When zinc-blende GeC [F-43m] is calculated with GFN1-xTB (tight binding), the E − E(Cm) is -76.04 meV atom⁻¹.
When Ag1 Br1 In1 P1 [P2/m] is calculated with PET-OMAD-S (machine-learned potential), the VRH shear modulus G is 17.48 GPa and the polycrystalline Young's modulus (Hill) is 47.85 GPa.
When a sheet of KBiCl4 is calculated with PET-OMat-S (machine-learned potential), the lowest ω_opt(Γ) (< 0 if imaginary) is 34.20 1/cm.
We ran SevenNet-0 (machine-learned potential) on Ag1 Au2 Sn2 [I4_1/amd] and found that its lowest ω_opt(Γ) (< 0 if imaginary) is -28.85 1/cm.
When La1 Ru1 Si1 [P4/nmm] (-1.5% equibiaxial strain in (001)) is calculated with SevenNet-0 (machine-learned potential), the cell volume per atom is 21.3 Å3/atom. Measurements on unstrained La1 Ru1 Si1 (P4/nmm) find a volume of 20.92 Å³/atom (diffraction).
When Br2 Ca1 I1 Rb1 [Pmma] (-2.4% [001] uniaxial strain) is calculated with DFT (LDA) (remark: doubtful), the orientationally averaged effective hole mass (harmonic average) is 1.103 m_e.
We ran r2SCAN+rVV10 on Nd1 O3 V1 [Pm-3m] (under 4.5 GPa pressure) and found that its net magnetization is 1.00 μ_B/atom.
When CuIn2Sn2 [C2/c] is calculated with MACE-MPA-0 (machine-learned potential), the lowest ω_opt(Γ) (< 0 if imaginary) is 29.64 1/cm.
When As1 Ga3 P1 Sb1 [P3m1] (-1.5% equibiaxial strain in (0001)) is calculated with DFT-PBEsol (remark: doubtful), the N(E) within ~0.2 eV of E_F is 0.036 states/eV per atom.
We ran DFT-PBE on Al1 Mn1 Ti1 [Amm2] and found that its net magnetization is 0.10 μ_B/atom.
We ran vdW-DF-C09 on Mg1 Pb1 S2 [P-6m2] (remark: doubtful: it includes the strain energy of another functional's geometry) and found that its E_f is -0.81 eV atom⁻¹.
We ran DFT-PBEsol on As2 B3 Ga1 N2 [P3m1] and found that its cell volume per atom is 11.2 Å3/atom.